Q: What does HSE06 hybrid DFT give for orthorhombic Ca3S4Sn (Pmmm, No. 47)?
A: The magnetic moment per atom is 0.00 μB per atom.

Task: estimate the HSE06 hybrid DFT result for Na5HfNb3O12 (P3).
Answer: calculated smallest direct gap 3.83 eV

Q: What does r²SCAN+rVV10 give for Ti3AuO (Pm-3m)?
A: The volume per atom is 13.8 Å3/atom.

Task: estimate the r²SCAN, for the best-conducting or the mean polarisation result for ScTi3Fe8Si4 (Pm-3m) (remark: above a zero of ε1 at 0.43 eV that is too damped to count).
Answer: energy of the lowest-lying plasmon mode for the most conducting or the mean polarization 21.13 eV

Q: What does phonons alone in r²SCAN, at 300 K give for SrRhHgH (P-6m2)?
A: The electron mean free path λ at room temperature (r2SCAN) is 18.2 nm.

Task: estimate the r²SCAN with independent particles and HSE06's gap, at 589 nm result for orthorhombic ClSSc (Pmmn, No. 59).
Answer: optical birefringence at λ = 589 nm (provided ħω is below the direct bandgap) 0.317 and refractive index at 589 nm (for photon energies below the direct gap) 2.31

Task: estimate the Boltzmann equation in PET-MAD, on a structure that the potential relaxed and DFT didn't result for tetragonal BaCa3S4 (P4/mmm, No. 123) (temperature: 300).
Answer: direction-averaged lattice thermal conductivity at room temperature from the phonon BTE with a machine-learning interatomic potential 4.32 W/(m·K), highest principal lattice thermal conductivity at room temperature from the Peierls–Boltzmann equation with a machine-learned force field 5.09 W/(m·K), lattice thermal conductivity along the least conductive direction at room temperature (BTE, machine-learned potential) 2.79 W/(m·K), lattice thermal conductivity anisotropy ratio κ_max/κ_min at room temperature (BTE, machine-learned potential) 1.82, isotropic average of κl at room temperature in the absence of isotopic disorder (MLFF-based Boltzmann transport calculation) 4.36 W/(m·K) and mean frequency-normalised phonon linewidth at room temperature from MLIP-based Boltzmann transport 4.0 %

Task: estimate the r2SCAN meta-GGA result for orthorhombic BeCa2Pt2 (Immm, No. 71).
Answer: r2SCAN plasma frequency 5.26 eV, 300 K resistivity of 8-nm-wide square nanowires calculated with the r²SCAN functional 13.7 micro-ohm cm, Ziman resistivity ρe-ph at T = 77 K (r²SCAN) 1.59 micro-ohm cm, temperature coefficient of resistivity (TCR) due to electron-phonon scattering at room temperature, calculated with r2SCAN 0.38 % per K, electron mean free time in the Drude model at room temperature 17.1 fs and ρ_max/ρ_min over crystal directions in r2SCAN 2.51

Q: What does r²SCAN+rVV10, for the best-conducting or the mean polarisation give for tetragonal O11Ta5 (P-4m2, No. 115)?
A: The energy of the lowest-lying plasmon mode for the most conducting or the mean polarization is 2.24 eV.

Task: estimate the rev-vdW-DF2 result for rhombohedral Cl6IrTl (R-3, No. 148).
Answer: ρ 5.36 g/cm3 and N(EF) 0.179 per eV per atom

Q: What does the Bethe-Salpeter equation (on r²SCAN's bands) give for trigonal Cl2Sn (P-3m1, No. 164)?
A: The lowest singlet exciton binding energy from the Bethe–Salpeter equation is 0.336 eV, the first bright exciton energy above S1 is 0.000 meV, the total oscillator strength of the lowest bright exciton is 0.15 per nm³ and the energy of the lowest singlet exciton relative to the lowest triplet is 568.2 meV.

Task: estimate the QSGW with the vertex result for cubic PtSbY (F-43m, No. 216).
Answer: quasiparticle band gap from QSGW including vertex corrections 0.61 eV and minimum direct band gap from QSGW with vertex corrections 0.61 eV
As measured, it has a band gap of 0.16 eV (high-temperature resistivity).

Q: What does r2SCAN meta-GGA give for LaP5 (P21/m)?
A: The volume per atom is 22.1 Å3/atom.

Task: estimate the r2SCAN meta-GGA result for hexagonal CMoNSc (P6_3mc, No. 186).
Answer: volume per atom 10.6 Å3/atom

Q: What does HSE06 hybrid DFT give for monoclinic F2O2Sr2 (C2/m, No. 12)?
A: The calculated energy band gap is 5.43 eV.

Task: estimate the r2SCAN meta-GGA result for KHgScTe3 (Cmcm).
Answer: magnetic moment per atom 0.00 μB per atom